Simulation summary

| formula | space group | system | method | calculated band gap [eV] | experiment |
|---|---|---|---|---|---|
| andalusite (Al₂SiO₅) | - | - | TASK | 7.66 | band gap = 9.2 eV (andalusite, 300 K, normal-incidence specular reflectance) |
| PbPt2S3Se3 | Cm | - | HSE06 | 0.00 | - |
| AlB7P6As2 | P3m1 | - | HSEsol | 0.00 | - |
| rhombohedral RbLaS₂ | R3̄m | - | WC | 2.55 | RbLaS2 (R-3m): band gap = 3.84 eV (doped, band edge in photoluminescence excitation) |
| C20H14N2O8 | P-1 | at 4 GPa | HSE06+D3(BJ) | 2.57 | - |
| rhombohedral ordered Mg₀.₂Hg₀.₄Zn₀.₄Te | R3m | R3m atomic arrangement with 21% mixed pairs | HSE06 | 0.86 | - |
| monoclinic C₂₆H₁₂Br₄GaS₁₄ | P2₁/m | - | HSE03 | 0.00 | - |
| tetragonal MgMnRu₄Ga₂ | P4/mmm | P4/mmm atomic arrangement with 67% mixed pairs | PBEsol+DMFT | 0.00 | - |
| hexagonal dicobalt boride (Co₂B) | P6₃/mmc | same cell size and shape as Pt₂B | PBEsol+DMFT | 0.00 | unstrained Co2B (I4/mcm): band gap = 0 eV (a metal, no gap) |
| orthorhombic Cu₂CdSiSe₂Te₂ | Fmm2 | - | HSE06 | 1.21 | - |
| monoclinic ordered TiS₀.₄Se₁.₆ | C2/m | - | rev-vdW-DF2 | 0.00 | - |
| CaCdMg4Cu4 | P-1 | - | HSE12s | 0.00 | - |